- BaCrFeO4 (Cm): r²SCAN magnetic moment per atom 0.0 μ_B/atom
- Cu2O6TeV2 (#12): PBE+U cell length a 5.653 Å, b lattice parameter 9.604 Å, lattice parameter c 6.058 Å, angle β between the conventional lattice vectors a and c 107.8 °
- Cd2ZnTe3 (I-4m2), -2% biaxial strain in the (001) plane: PW91 mean atomic volume 34 Å³ per atom
- MoSe2, ultrathin sheet, +1.5% biaxial strain in its plane: PBEsol VBM depth below vacuum 5.4 eV
- ordered GaAs0.75Sb0.25 (#8), +1% biaxial strain in the (001) plane: PBEsol longest As bond length in the first coordination shell 2.498 Å, (001) out-of-plane strain -0.773 %
- F4Fe3O2 (#31): PBE (remark: not the ground state) mean atomic volume 12 Å³ per atom
- ordered Ge0.375Si0.625 (#25), +3% biaxial strain in the (001) plane: GFN1-xTB (tight binding) mean atomic volume 24 Å³ per atom
- Co3Sn2S2 (R-3m), spins alternating (0001) planes: r²SCAN (remark: doubtful: it includes the strain energy of another functional's geometry) total energy with respect to the ferromagnetically initialised solution 10.63 meV per Co atom
- GaLiSTe (#39): PBEsol (remark: doubtful) hole effective mass (harmonic mean over directions) 0.766 m_e
- Al10CoW (#148): PET-OMat-S (machine-learned potential) enthalpy of formation -0.1 eV/atom
- ordered In0.5Ga0.5Te (#23): PBE enthalpy of formation -0.3 eV/atom
- ordered Ge0.5Si0.5O2 (#14), -2.4% biaxial strain in the (010) plane: PET-MAD-S 1.6 (machine-learned potential) mean atomic volume 8 Å³ per atom
- MoSSe, sheet: PBE average in-plane Young's modulus Y2D 113.3 N/m
- ordered In0.5Al0.5N (#156), +3% uniaxial strain along [0001]: MACE-MPA-0 (machine-learned potential) E_strained − E_unstrained 8.885 meV atom⁻¹, tension-positive uniaxial stress 7.388 GPa
- ordered In0.5Ga0.5AlO3 (#146): SevenNet-0 (machine-learned potential) mean atomic volume 10 Å³ per atom
- AlO3Y (#167): AM05 (remark: doubtful: it includes the strain energy of another functional's geometry) energy relative to the Pm-3m phase -103.9 meV atom⁻¹
- ordered Al0.5In1.5O3 (#8): PBE0@PBE calculated lowest direct bandgap 3.482 eV
- LiBiO3 (C2/c): LDA effective mass of electrons 0.36 m_e
- BiNb2SbS4 (P-3m1), +1% biaxial strain in the (0001) plane: PBE (remark: doubtful) electronic DOS in a window of about ±0.2 eV centered on the Fermi energy 0.226 states/eV per atom
- Fe2O3 (#167): PBEsol mean atomic volume 8 Å³ per atom; vs observed: Fe2O3 (C2/c): volume = 10.07 Å³/atom (293 K, diffraction)
- ordered Sn0.1Ge0.8Si0.1 (#8): PBEsol frequency of the lowest Γ-point optical mode (negative values denote imaginary frequencies) 50.05 1/cm
- ordered Ta0.25Nb0.75Se2 (#10), +0.75% uniaxial strain along [100]: MACE-MPA-0 (machine-learned potential) mean atomic volume 22 Å³ per atom
- Ni2PdPtSi4 (#6), +4.5% uniaxial strain along [010]: r²SCAN calculated VBM–CBM gap 0.0 eV
- CoCuNb (#74), +1.2% uniaxial strain along [001]: r²SCAN cell length a 4.766 Å, b lattice parameter 4.761 Å, lattice parameter c 7.079 Å, ρ_calc 8.907 g/cm^3, average nearest-neighbour interatomic distance 2.522 Å, distance from niobium to the closest atom in its first coordination shell 2.804 Å
- LiNbS3 (#161), +1.5% biaxial strain in the (0001) plane: PBE cell length a 6.417 Å, lattice parameter c 16.81 Å, ρ_calc 3.257 g/cm^3, average nearest-neighbour interatomic distance 2.371 Å, distance from sulfur to the closest atom in its first coordination shell 2.319 Å, longest S bond length in the first coordination shell 2.686 Å
- MnFePtCo (P4mm): PBEsol (remark: doubtful) spin polarization near the Fermi level -40.24 %
- AlO2Rb (#227): LDA VRH shear modulus G 41.85 GPa, Young's modulus E in the Hill approximation 110.7 GPa, C11 124.6 GPa, C12 94.14 GPa, C44 80.01 GPa
- CMoSnTa (#25): PBEsol mean atomic volume 18 Å³ per atom
- AlGaInO6Sc (#8), -0.8% uniaxial strain along [010]: PBEsol cell length a 12.86 Å, b lattice parameter 3.146 Å, lattice parameter c 5.952 Å, ρ_calc 4.969 g/cm^3, average nearest-neighbour interatomic distance 1.864 Å, distance from gallium to the closest atom in its first coordination shell 1.830 Å
- Mn3B (Cmcm): PBE (remark: doubtful) mean atomic volume 9 Å³ per atom
- YLuSi2O7 (C2): PBE (remark: doubtful: it includes the strain energy of another functional's geometry) enthalpy of formation -3.2 eV/atom
- Al3As5Ga3Sb (#156), +2% biaxial strain in the (0001) plane: GFN1-xTB (tight binding) E_strained − E_unstrained 6.775 meV atom⁻¹, mean in-plane stress σ∥ (positive = tensile) 2.239 GPa